DFT results

crystal, space group, system, measured, method, remark, result
trigonal Ta2Nb4C3, "P-3m1, No. 164", under uniaxial strain of +0.75% in the [1-100] direction, -, LAK, doubtful, mean density of states in a window of roughly ±0.2 eV centred on E_F 0.245 states/eV per atom
tetragonal PbHfO3, "I4/m, No. 87", (001)-plane biaxial strain: +2%, unstrained PbHfO3 (Pbam): volume = 14.12 Å³/atom (diffraction), MACE-MPA-0 (machine-learned potential), -, volume 18.2 Å3/atom